Crystal	Space group	System	Method	Bulk modulus [GPa]	measured
lithium bromide	Fm3̄m, cubic	lattice fixed to that of LiCl	DFT (PBE)	59	unstrained LiBr (rocksalt, Fm-3m): bulk modulus 23.8 GPa (293 K)
ordered Sn₀.₇₅Si₀.₂₅O₂	R3̄, rhombohedral	-	rigid-ion Morse (force field)	248	-
Sn2C3Si3	P3m1	-	MACE-MPA-0 (machine-learned potential)	61	-
Nb₂S₅	I4/mmm, tetragonal	-	MACE-MPA-0 (machine-learned potential)	49	-
caesium lead iodide	Pm3̄m, cubic	lattice fixed to that of CsPbBr₃	PBE+D3(BJ)	39	unstrained CsPbI3 (Pnma): bulk modulus 14 GPa (powder, synchrotron XRD in a diamond anvil cell)
Co₅NiPd	Cm, monoclinic	-	EAM (force field)	172	-
Ag₃In₂Sn₂	C2/m, monoclinic	-	PET-OMat-S (machine-learned potential)	47	-
HfHg₂Se₄	I4̄, tetragonal	-	PET-OMAD-S (machine-learned potential)	24	-
Ge₂Pt₆Si	P6̄, hexagonal	-	MACE-MPA-0 (machine-learned potential)	190	-
As₃In₆NP₂	P31m, trigonal	-	DFT (PBE)	59	-
CsCl-type rubidium fluoride	-	-	SevenNet-0 (machine-learned potential)	22	RbF (Fm-3m): bulk modulus 27.7 GPa
dicopper tin trisulfide	Cm, monoclinic	Cm atomic arrangement	SevenNet-l3i5 (machine-learned potential)	65	-
CGeSi₁₄	P4̄2m, tetragonal	-	GFN1-xTB (tight binding)	94	-
Ca2TiFeO6	P4/mmm	-	DFT (PBEsol)	182	-
NaLaAsI	P4/mmm	-	PBE+D3	44	-
Al₃AsSb₂	I4̄m2, tetragonal	-	PET-MAD-S 1.6 (machine-learned potential)	55	-